Cs3Zn(NO3)I4 (Pnma): calculated and measured properties

### Volume
| source | value | notes |
|---|---|---|
| r2SCAN+rVV10 | 33.6 Å³/atom | calculated |
| lab | 34.93 Å³/atom | diffraction |